Calculated properties

Task: estimate the HSE06 result for Sc<sub>3</sub>In<sub>3</sub>Ga<sub>2</sub>N<sub>8</sub> (No. 10) (-2.4% isotropic strain within the (010) plane).
Answer: calculated minimum direct band gap 2.728 eV

Q: What does HSE06 give for MgZn<sub>3</sub>O<sub>4</sub> (No. 121) (+1% strain applied along the [100] axis)?
A: The calculated minimum direct band gap is 3.036 eV.
Experimentally, MgZn3O4 (alloy, P63mc) has a band gap of 3.83 eV (film, optical absorption).

Task: estimate the GW (G0W0 from HSE06) result for wolframite-type ScTaO<sub>4</sub> (-3% strain applied along the [010] axis).
Answer: calculated minimum direct band gap 6.443 eV

Q: What does r²SCAN give for Al<sub>3</sub>P<sub>2</sub>Sb (No. 115)?
A: The calculated minimum direct band gap is 0.960 eV.

Q: What does r²SCAN give for InAlP<sub>2</sub> (No. 160) (+3% isotropic strain within the (11-20) plane)?
A: The calculated minimum direct band gap is 1.364 eV.
Measurements on Al0.5In0.5P (alloy, F-43m) find a smallest direct gap of 2.61 eV (film, 6e+17 carriers per cm³, p-type cladding layer in laser structure, photoreflectance).

Task: estimate the HSE06 result for GaAlB<sub>2</sub>N<sub>4</sub> (No. 38) ((001) in-plane biaxial strain of +1.6%, no out-of-plane cell relaxation).
Answer: calculated minimum direct band gap 4.389 eV

Task: estimate the vdW-DF-cx result for Mg4ZnS3Se2 (R3m) (+0.5% biaxial strain in the (0001) plane).
Answer: calculated minimum direct band gap 2.278 eV

Q: What does optB88-vdW give for Na<sub>2</sub>PdH<sub>6</sub> (No. 225) (+3% strain applied along the [001] axis)?
A: The calculated minimum direct band gap is 3.652 eV.

Q: What does TASK give for MgZnO<sub>2</sub> (No. 115) (-1.5% isotropic strain within the (001) plane)?
A: The calculated minimum direct band gap is 3.249 eV.
Experimentally, MgZnO2 (alloy, P63mc) has a band gap of 4.5 eV (film).

Q: What does HSE06+D3(BJ) give for Tl<sub>2</sub>Ga<sub>2</sub>S<sub>3</sub>Te (No. 156) (under 1.5 GPa)?
A: The calculated minimum direct band gap is 0.727 eV.

Task: estimate the HSE06 result for Sr<sub>4</sub>Sb<sub>2</sub>O (No. 107) (+1.2% isotropic strain within the (001) plane).
Answer: calculated minimum direct band gap 1.754 eV

Q: What does HSE06 give for GaAlPSb (No. 25) ((010) in-plane biaxial strain of +3%, no out-of-plane cell relaxation)?
A: The calculated minimum direct band gap is 0.745 eV.